hexagonal lithium peroxide by LDA => calculated largest E<sub>g</sub> near the Fermi energy 1.939 eV, calculated gap between the highest occupied and lowest unoccupied levels 1.939 eV; vs experiment: optical gap 3.0 eV (powder, 295 K, UV/Vis diffuse reflectance)
Cd3 Mg2 O6 Zn1 (No. 8), Ni-on-Cd substitution (site 2 of 3), 1 in every 6 substituted by HSE06 (remark: doubtful) => calculated largest E<sub>g</sub> near the Fermi energy 1.652 eV
InGaAlP3 (Imm2) by PBEsol => calculated largest E<sub>g</sub> near the Fermi energy 1.299 eV, calculated gap between the highest occupied and lowest unoccupied levels 1.299 eV
barium disulfide (No. 15) by HSE06@PBE => calculated largest E<sub>g</sub> near the Fermi energy 2.604 eV, calculated gap between the highest occupied and lowest unoccupied levels 2.604 eV; vs experiment: BaS2 (C2/c): band gap 2.72 eV (nanostructure, diffuse reflectance)